Computed values

formula  symmetry  system  theory  remark  result  observed
Ba2SrTi3O9  Cmmm  -3.6% uniaxial strain along [010]  DFT-PBE  -  lattice constant a 5.687 Å; lattice constant b 16.32 Å; lattice constant c 4.036 Å; density 5.761 g/cm³; mean distance to the nearest neighbour 2.121 Å; shortest distance from Ba to its first shell of neighbours 2.726 Å  -
ordered Ga₀.₂Al₀.₈P₀.₄Sb₀.₆  No. 160  -1.5% isotropic strain within the (10-10) plane  PET-MAD-S 1.6 (machine-learned potential)  -  volume 25.1 Å³ per atom  -
cubic niobium monocarbide  -  -  WC  -  density of states within about 0.2 eV of the Fermi level 0.361 states/eV per atom; mean Fermi velocity 8.191 10⁵ m/s  -
Ba2ZrTiO6  Pmm2  -1% biaxial strain in the (001) plane  SevenNet-0+D3(BJ) (machine-learned potential)  -  energy relative to the unstrained cell 2.765 meV/atom; mean in-plane stress, positive in tension -3.154 GPa  -
ScZr₂C₃  No. 139  +3% isotropic strain within the (110) plane  CHGNet 0.3.0 (machine-learned potential)  -  volume 13.5 Å³ per atom  -
Zr4PdPt3Si4  Pm  -  SevenNet-l3i5 (machine-learned potential)  -  lowest optical phonon at the zone centre (negative if imaginary) 79.31 cm⁻¹  -
aluminium chloride (AlCl₃)  No. 12  +1.5% isotropic strain within the (001) plane  MACE-MPA-0+D3(BJ) (machine-learned potential)  -  volume 23.4 Å³ per atom  unstrained AlCl3 (C2/m): volume = 22.09 Å³/atom (diffraction)
SrPbS₃  No. 160  -  PET-MAD-S 1.6 (machine-learned potential)  -  volume 24.8 Å³ per atom  -
MoRu  P-6m2  +1% uniaxial strain along [11-20]  DFT (LDA)  -  density of states within about 0.2 eV of the Fermi level 0.916 states/eV per atom; mean Fermi velocity 5.016 10⁵ m/s  -
ilmenite-type MgGeO3  R-3  on the lattice of MgCoO3  SevenNet-0 (machine-learned potential)  -  elastic constant C44 83.70 GPa; Poisson's ratio (Hill average) 0.298; longitudinal speed of sound in a polycrystal 8.069 km/s; transverse speed of sound in a polycrystal 4.326 km/s; elastic Debye temperature 674.9 K  unstrained MgGeO3 (ilmenite structure, R-3): longitudinal speed of sound = 7.97 km/s (polycrystal), transverse speed of sound = 4.21 km/s (polycrystal)
TiWAlC  P-6m2  at 8 GPa  DFT-PBE  -  density of states within about 0.2 eV of the Fermi level 0.531 states/eV per atom  -
Li2HfO3  C2/m  -  DFT (LDA)  -  lattice constant a 9.341 Å; lattice constant b 4.123 Å; lattice constant c 3.150 Å; density 6.580 g/cm³; mean distance to the nearest neighbour 1.944 Å; β of the conventional cell 90.39 °  Li2HfO3 (Cc): density = 6.54 g/cm³ (directly measured, not X-ray density)
ordered Sn₀.₇₅Si₀.₂₅  No. 115  -  DFT-PBE  -  energy of formation 0.11 eV per atom  -
cubic molybdenum(VI) oxide  -  -  PET-OMAD-S (machine-learned potential)  -  volume 13.6 Å³ per atom  MoO3 (Pnma): volume = 12.69 Å³/atom (diffraction)
ordered Hf₀.₅Zr₀.₅O₂  No. 65  4 GPa  DFT-PBEsol  -  static permittivity 28.5  Hf0.5Zr0.5O2 (orthorhombic Pca2_1 (ferroelectric), Pca21): static permittivity = 32 (film, 10 nm, 300 K, capacitance-electric field measurement)
Sb₂SeTe₂  -  isolated sheet, +0.75% equibiaxial in-plane strain  DFT-PBE  doubtful  electron affinity 4.69 eV  -
ordered Ge₀.₅Si₀.₅O₂  No. 14  uniaxial [100] strain of +1%  GW (G0W0@PBE)  -  calculated band gap 5.14 eV  -
Mn₃Fe₃Ga₂  No. 38  -1.5% isotropic strain within the (010) plane  DFT-PBEsol  -  longest distance from Mn to its first shell of neighbours 2.691 Å; strain normal to the (010) plane 4.381 %  -
Ag₂CuSn  No. 31  -  PET-OMAD-S (machine-learned potential)  -  volume 16.7 Å³ per atom  -
TaPtS₄  No. 12  1 GPa  optB88-vdW  -  density of states within about 0.2 eV of the Fermi level 0.571 states/eV per atom  -
Sc₃Al  No. 194  -  DFT-PBEsol  -  energy of formation -0.28 eV per atom  -
CaCdPt₅Zn₅  No. 156  -  WC  doubtful: it includes the strain energy of another functional's geometry  energy of formation -0.38 eV per atom  -
BiSbO₂S₂  No. 65  -  DFT-PBE  -  density 6.037 g/cm³; mean distance to the nearest neighbour 2.322 Å; lattice constant a 7.438 Å; lattice constant b 9.115 Å; lattice constant c 3.463 Å; mean distance from the S site to its first shell of neighbours 2.513 Å  -
C₂SiN₄  No. 9  [010]–[001] shear strain: +2.25%  DFT-PBE  doubtful  hole mass (harmonic mean over directions) 1.118 m_e  -
YHfC₄  No. 47  -1% isotropic strain within the (001) plane  DFT-PBEsol  -  density of states within about 0.2 eV of the Fermi level 0.209 states/eV per atom; energy relative to the unstrained cell 4.216 meV/atom; mean in-plane stress, positive in tension -6.656 GPa  -
Si2GeSn  P-4m2  +1.2% biaxial strain in the (001) plane  DFT-PBE  -  energy relative to the unstrained cell 2.543 meV/atom; mean in-plane stress, positive in tension 1.330 GPa  -
FePtNi₆  No. 123  uniaxial [110] strain of +1%  MACE-MPA-0 (machine-learned potential)  -  volume 11.8 Å³ per atom  -
10H-zinc sulphide  No. 186  uniaxial [11-20] strain of -1%  DFT (r2SCAN)  -  hole mass (harmonic mean over directions) 0.507 m_e  unstrained ZnS (phase not stated): hole mass = 0.59 m_e
PbSi₃C₂Ge₂  No. 35  -  PET-MAD-S 1.6 (machine-learned potential)  -  volume 17.0 Å³ per atom  -
VNbO₄  No. 119  NSP calculation  DFT-PBEsol  doubtful  energy relative to the ferromagnetic start 221.3 meV per V atom  -
BaPbSn2O6  Amm2  -0.5% biaxial strain in the (001) plane  DFT (r2SCAN)  -  volume 13.8 Å³ per atom  -
Al2GeSiO7  Cm  +1% biaxial strain in the (001) plane  DFT-PBE  -  volume 10.9 Å³ per atom  -